Sr3VBiO8 (R3m) by DFT (r2SCAN) => average volume per atom 15.5 A^3/atom
Al4Te3SeAt4 (P1), pressure: 0.5 GPa by r2SCAN+D3(BJ) => average volume per atom 35.5 A^3/atom
CaC2-type BaO2 by MACE-MPA-0+D3(BJ) (machine-learned potential) => average volume per atom 17.1 A^3/atom; vs expt.: volume 16.33 Å³/atom (diffraction)
MoIr5 (Cmmm), pressure: 16 GPa by DFT (PBEsol) => average volume per atom 13.6 A^3/atom